Computed values

r²SCAN run on Ca3Sn2PbSe6 [C2/m, no. 12] finished: volume = 27.2 Å³ per atom
SOGGA run on MoAl4 [I4/m] finished: volume = 15.0 Å³ per atom
HSE run on Fe9Ge [C2/m], at 20 GPa finished: volume = 11.2 Å³ per atom
AM05 run on ZrTi5O3 [P31m, no. 157] finished: volume = 12.7 Å³ per atom
rVV10 run on VMnSe2 [P-4m2, no. 115] finished: volume = 20.1 Å³ per atom
GGA-PBEsol run on CuHf2As3 [P-4m2, no. 115] finished: volume = 17.5 Å³ per atom
rigid-ion Morse (force field) run on BaCaSn3O8 [Cm, no. 8] finished: volume = 15.1 Å³ per atom
r2SCAN+SOC run on Pd2Au2Zn [I4/mmm, no. 139] finished: volume = 15.5 Å³ per atom
BEEF-vdW run on ordered Cd0.5Zn0.5S0.75Se0.25 [Cmm2, no. 35], +3.6% strain applied along the [010] axis finished: volume = 24.6 Å³ per atom
PET-OMat-S (machine-learned potential) run on VZrCN [R3m] finished: volume = 10.7 Å³ per atom
GGA-PBEsol run on TiMnRhGe [F-43m, no. 216] finished: volume = 13.0 Å³ per atom
HSE run on Ca3Ag2 [Immm] finished: volume = 30.4 Å³ per atom
HSE12+SOC run on gamma TiAl finished: volume = 16.0 Å³ per atom
r2SCAN+rVV10 run on Pt3Cu2 [R-3m, no. 166], under 8 GPa finished: volume = 13.4 Å³ per atom
HISS run on LaNi3Cu2 [P6/mmm, no. 191], (0001) biaxial strain, ε = -1.2% finished: volume = 14.3 Å³ per atom
r²SCAN run on Mg2ZnBN3 [P6_3/mmc, no. 194] finished: volume = 12.1 Å³ per atom
r2SCAN+SOC run on RbF2 [I4/mmm, no. 139] finished: volume = 18.7 Å³ per atom
TM run on CaCl2-type RuO2 [Pnnm] finished: volume = 10.6 Å³ per atom; vs experimental value: RuO2 (P42/mnm): volume 10.46 Å³/atom (diffraction)
HSE run on ordered PbSnTe1.5Se0.5 [Cm, no. 8] finished: volume = 32.3 Å³ per atom
HSE run on LaSi3 [Pmmn, no. 59] finished: volume = 19.5 Å³ per atom
r2SCAN+rVV10+SOC run on Mo2Ga2C [P6_3/mmc, no. 194] finished: volume = 14.3 Å³ per atom
GGA-PBEsol run on HfO2 [Pca21], -3% uniaxial strain along [001] finished: volume = 10.7 Å³ per atom; vs experimental value: unstrained HfO2 (P21/c): volume 11.53 Å³/atom (diffraction)
GGA-PBEsol run on Bi4AsPSe3S [Cm, no. 8] finished: volume = 25.9 Å³ per atom
r2SCAN+SOC run on KAgSe [Cmcm] finished: volume = 29.3 Å³ per atom; vs experimental value: KAgSe (P4/nmm): volume 25.84 Å³/atom (diffraction)
r2SCAN+SOC run on LaPdGa [Imm2, no. 44] finished: volume = 22.0 Å³ per atom
MS0 run on SrCO3 [R3m, no. 160], (11-20) biaxial strain, ε = -1.5% finished: volume = 12.8 Å³ per atom; vs experimental value: unstrained SrCO3 (Pnma): volume 12.84 Å³/atom (diffraction)
r²SCAN run on MgO [Fm-3m, no. 225], -1% strain applied along the [001] axis finished: volume = 9.2 Å³ per atom; vs experimental value: unstrained MgO (Fm-3m): volume 9.34 Å³/atom (diffraction)
LDA run on NaO2Cl [C2/c, no. 15] finished: volume = 13.7 Å³ per atom
HSE run on Mo2CrMn3 [R-3m, no. 166], (0001) biaxial strain, ε = +1% finished: volume = 12.1 Å³ per atom
HISS+SOC run on Cu2CdSiSe2Te2 [C2, no. 5] finished: volume = 25.1 Å³ per atom
r²SCAN run on MgLaCu2 [Fm-3m] finished: volume = 20.3 Å³ per atom
Tersoff (force field) run on Ge3Si5 [R3m], -1.6% uniaxial strain along [0001] finished: volume = 20.7 Å³ per atom